DFT results

tetragonal SnP(110) surface, 8.1 Å thick layer; DFT (PBEsol); E_vac − E_F: 4.41 eV
rammelsbergite (NiAs₂); PET-OMat-S (machine-learned potential); cell volume per atom: 16.6 Å³ per atom [observed: volume = 16.29 Å³/atom (diffraction)]
Al3InN4 (P-43m), Fe substituting for In, 1 in 4; r2SCAN meta-GGA; a-axis lattice constant: 4.494 angstrom; average nearest-neighbor distance at the 4-coordinate dopant site: 1.968 angstrom; relative change in mean atomic volume: -1.869 %
NiCo₃GeSi₃ (R3, No. 146), Ga(Ge) center, 1 of 4 replaced; r2SCAN+SOC (remark: doubtful: it includes the strain energy of another functional's geometry); substitution energy: -0.72 eV
Li3LaCSe (Cm), As substituting for Se, 1 in 4; DFT (PBEsol) (remark: doubtful); M_tot per cell: 0.146 μB; largest atomic spin magnetic moment: 0.048 μB
FeSi-type RuSi (P213), (001) surface, 9.5 Å film; DFT (PBE); surface formation energy: 2.10 J/m2
rock-salt GeTe(100) surface (Fm3̄m, No. 225), 12.0 Å thick layer; DFT (PBE); E_vac − E_CBM: 3.72 eV [observed: GeTe (R3m): electron affinity = 4.2 eV (2e+20 carriers per cm³, from Al-Al2O3-GeTe junction, tunnelling)]
Cr₂WNbN₂ (P4mm, No. 99); MACE-MPA-0 (machine-learned potential); elastic constant C44: 76.58 GPa; Poisson's ratio (Voigt–Reuss–Hill average): 0.327; polycrystalline longitudinal sound velocity: 6.051 km/s; shear sound speed (polycrystalline): 3.071 km/s; Debye temperature from elastic constants: 460.1 K
Si₃GeSn₂(100) surface (Imm2, No. 44), d_slab = 6.1 Å, hydrogen termination; PET-OMat-S (machine-learned potential); surface formation energy with respect to the bulk and H₂ molecules: 0.109 J/m2
BiMn₃O₈ (R3̄m, No. 166); DFT (PBE); a-axis lattice constant: 5.718 angstrom; lattice parameter c: 16.61 angstrom
ordered AlP₀.₂₅As₀.₅Sb₀.₂₅ (Pm, No. 6), Asᵢ× center, 32 atoms per supercell; PBEsol+D3 (remark: doubtful: the moment doesn't fit the electron count, so bands are partly filled on this k-mesh); M_tot per cell: 0.865 μB; largest atomic spin magnetic moment: 0.391 μB
ordered MgSn₀.₅Ge₀.₅N₂ (Pc, No. 7); DFT (PBEsol); mean Ge–neighbor distance (4 nearest neighbors): 1.893 angstrom